Computed values

We ran GW (G0W0@PBEsol) on B6N3AsP2 (P31m) and found that its calculated band gap Eg is 1.00 eV.
We ran LDA (VWN) on an ultrathin sheet of 1T-SnSe2 (layer count 4) and found that its calculated band gap Eg is 0.43 eV. When bulk SnSe2 (1T layered hexagonal (trigonal), P-3m1) is measured, the band gap is 1.0 eV (optical absorption).
When CsRbPdHgI6 (I-4m2, no. 119) is calculated with HSE, the calculated band gap Eg is 1.64 eV.
When a sheet of AgP2BiSe6 (R-3) (1 layer) is calculated with PBE+D3(BJ), the calculated band gap Eg is 1.48 eV. Experimentally, bulk AgP2BiSe6 (R-3) has a band gap of 1.44 eV (single crystal, optical transmission).
We ran r²SCAN on CdGaAlTe4 (C2, no. 5) and found that its calculated band gap Eg is 1.61 eV.
We ran GGA-PBEsol on the (110) surface of CrCo (P4/mmm) (8.6 Å film) (remark: doubtful) and found that its calculated band gap Eg is 0.00 eV.
We ran HSE06@PBE on an ultrathin sheet of ordered Hf0.75Zr0.25S2 (P2/m, no. 10) (1L) and found that its calculated band gap Eg is 2.13 eV.
We ran HSE06@PBE on PbFCl-type SrFCl and found that its calculated band gap Eg is 7.33 eV.
When a (0001)-oriented Na3As-type Na3Sb surface (4.7 Å thick film) is calculated with GGA-PBEsol, the calculated band gap Eg is 0.62 eV. In the lab, Na3Sb (hexagonal, Na3As type, P63/mmc) shows a band gap of 1.1 eV (n-type).
When PtAgMg (Imma, no. 74) is calculated with LAK, the calculated band gap Eg is 0.00 eV.
We ran GGA-PBEsol on MgCd2S3 (Pmn2_1, no. 31) and found that its calculated band gap Eg is 1.47 eV.
When a (110)-oriented zinc-blende AlAs surface (14.2 Å thick film) is calculated with SCAN, the calculated band gap Eg is 1.15 eV. In the lab, bulk AlAs (zinc blende, F-43m) shows a band gap of 2.2 eV (300 K).
When a (100)-oriented NiZrP2 surface (P4/nmm, no. 129) (3.6 Å thick film) is calculated with AM05, the calculated band gap Eg is 0.00 eV.
We ran GGA-PBE on a (001)-oriented Hf2Au surface (I4/mmm, no. 139) (11.7 Å thick film) and found that its calculated band gap Eg is 0.00 eV.
When an ultrathin sheet of ordered SnS1.5Se0.5 (Pmn2_1, no. 31) (1L) is calculated with HSE06@PBE, the calculated band gap Eg is 1.78 eV.
When zinc-blende ZnSe is calculated with GGA-PBE, the calculated band gap Eg is 1.50 eV. As measured, it has a band gap of 2.8 eV (0 K).